When cupric oxide in P4_2/mmc (-3% (001) biaxial strain) is calculated with CHGNet 0.3.0 (machine-learned potential), the volume per atom is 10.7 A^3/atom. Experiment gives unstrained CuO (C2/c) a volume of 10.13 Å³/atom (diffraction). When Au1 Mn4 Zn3 in P4/mmm is calculated with GGA-PBE, the N(E) within ~0.2 eV of E_F is 0.611 states/eV per atom, the spin polarization ratio near the Fermi energy is -33.80 % and the largest atomic spin magnetic moment is 3.631 μB. We ran MACE-MPA-0+D3(BJ) (machine-learned potential) on Al1 Ga1 Li2 O4 in Pc (+3% (001) biaxial strain) and found that its strain-induced change in total energy is 10.19 meV atom⁻¹ and its average in-plane stress (σ_xx + σ_yy)/2 (tensile > 0) is 4.986 GPa. We ran GGA-PBE on As1 Mn2 P1 in Pmc2_1 (+1.5% (001) biaxial strain) and found that its longest center-to-vertex distance in the As coordination polyhedron is 2.475 Å and its lattice strain Δd/d_0 of the (001) planes is -0.915 %. We ran PBE0 on lead titanate in Amm2 (fixed BaTiO3 cell) and found that its calculated bandgap is 3.95 eV. When In2GaAlSb4 in P3m1 is calculated with PET-OMat-S (machine-learned potential), the C44 is 17.76 GPa. When Ge1 Pd1 Pt7 Si7 in Pm is calculated with r²SCAN, the lattice constant a is 5.629 Å, the b lattice parameter is 7.221 Å, the cell parameter along the c axis is 5.994 Å, the density is 11.87 g cm⁻³, the mean NN distance is 2.425 Å and the lattice angle β of the conventional cell is 90.15 °. We ran r²SCAN+D3(BJ) on antifluorite lithium telluride and found that its lowest q = 0 optical phonon frequency ν_opt (minus sign if imaginary) is 265.5 cm-1. We ran HSE06@PBE on lead zirconate in Cmcm (+2.4% strain applied along the [100] axis) and found that its calculated bandgap is 3.21 eV. We ran r²SCAN on F14 Ge1 Si1 Tl6 in Cmmm (P = 1.5 GPa) and found that its lattice constant a is 10.98 Å, its b lattice parameter is 11.01 Å, its cell parameter along the c axis is 5.869 Å, its density is 7.454 g cm⁻³, its mean NN distance is 2.128 Å and its shortest center-to-vertex distance in the Si coordination polyhedron is 1.697 Å. We ran GGA-PBE on Cu1 Ni1 Rh2 in Cm (remark: doubtful: it includes the strain energy of another functional's geometry) and found that its formation energy per atom is 0.12 eV per atom. When a sheet of Ge4S2SeTe is calculated with SCAN (remark: doubtful: it relaxed to a cell whose proportions differ from the given one's by over 8%), the ionization energy is 4.77 eV. When CaBi3 in Pm-3m is calculated with PBE+D3, the volume per atom is 30.7 A^3/atom. When S7 Se1 W4 in Cm is calculated with GFN1-xTB (tight binding), the volume per atom is 17.3 A^3/atom. When Ti2AlC MAX phase in P63/mmc is calculated with GGA-PBEsol, the N(E) within ~0.2 eV of E_F is 0.343 states/eV per atom. When manganese phosphorus trisulfide in C2/m (+1.6% (001) biaxial strain) is calculated with rev-vdW-DF2, the volume per atom is 20.4 A^3/atom. When Mo1 S2 Te6 W3 in Pm (-2.4% strain applied along the [100] axis) is calculated with LDA, the calculated bandgap is 0.00 eV. We ran LDA (VWN) on Re1 Se4 Sn1 in P2/m (remark: doubtful: the run may have ended in a false, metastable or unconverged electronic or spin state) and found that its net magnetic moment μ is 0.06 μB per atom. When Al1 As2 Ga1 in P3m1 is calculated with HSE06@PBE, the calculated bandgap is 1.64 eV. When Mo1 O8 Pt1 Te1 in P3m1 (fixed ZrMoTeO8 cell) is calculated with HSE06@PBE, the calculated bandgap is 2.46 eV. When Cl6 La1 Y1 in P-6 is calculated with GGA-PBEsol (remark: doubtful), the hole effective mass (harmonic mean over directions) is 1.780 m_0. When S1 Sn3 Te2 in P-3m1 is calculated with GGA-PBEsol, the calculated bandgap is 0.00 eV. We ran SevenNet-0 (machine-learned potential) on Cr2FeCoO6 in R3 and found that its C44 is 39.66 GPa. We ran GGA-PBE on Co1 Fe14 Ni1 in Cmmm (-1% (001) biaxial strain) and found that its longest center-to-vertex distance in the Co coordination polyhedron is 2.453 Å and its lattice strain Δd/d_0 of the (001) planes is 0.704 %. We ran PET-OMat-S (machine-learned potential) on Sn2GeSi3N8 in Pm and found that its Voigt–Reuss–Hill shear modulus is 61.54 GPa, its Young's modulus (Voigt–Reuss–Hill average) is 160.2 GPa, its ν_VRH is 0.302, its calculated Vickers hardness (empirical relation) is 9.293 GPa, its longitudinal sound speed in the polycrystalline material is 6.802 km s⁻¹ and its aggregate shear-wave velocity V_S is 3.624 km s⁻¹. We ran PBE+D3(BJ) on t-selenium (P = 4 GPa) and found that its lattice constant a is 3.832 Å, its cell parameter along the c axis is 5.158 Å, its density is 5.999 g cm⁻³, its mean NN distance is 2.466 Å, its shortest center-to-vertex distance in the Se coordination polyhedron is 2.466 Å and its longest center-to-vertex distance in the Se coordination polyhedron is 2.466 Å. When Se (gray (metallic), hexagonal, P3121) at ambient pressure is measured, the density is 4.81 g/cm³ (293 K). When Se (grey, hexagonal (A8), P3121) at ambient pressure is measured, a = 4.364, c = 4.959 Å (293 K). When Mg1 O2 Zn1 in P3m1 (+1% (0001) biaxial strain) is calculated with revPBE, the calculated bandgap is 1.89 eV. When Mg0.5Zn0.5O (alloy) is measured, the band gap is 4.5 eV (film). When RbBi in P4/mmm is calculated with PBE+D3, the N(E) within ~0.2 eV of E_F is 0.410 states/eV per atom and the mean Fermi velocity ⟨v_F⟩ is 9.363 10⁵ m/s. When C1 N1 Ta1 Zr1 in P4/mmm (+1.6% strain applied along the [001] axis) is calculated with SevenNet-l3i5 (machine-learned potential), the volume per atom is 11.9 A^3/atom. When Al3 O6 V1 in R3 (-2% (0001) biaxial strain) is calculated with GGA-PBE, the volume per atom is 9.0 A^3/atom. We ran PBEsol0 on K3As in P63/mmc and found that its calculated bandgap is 1.36 eV. When MgLu2S4 in Fd-3m is calculated with GGA-PBEsol, the volume per atom is 22.9 A^3/atom. Experimentally, it has a volume of 23.44 Å³/atom (diffraction).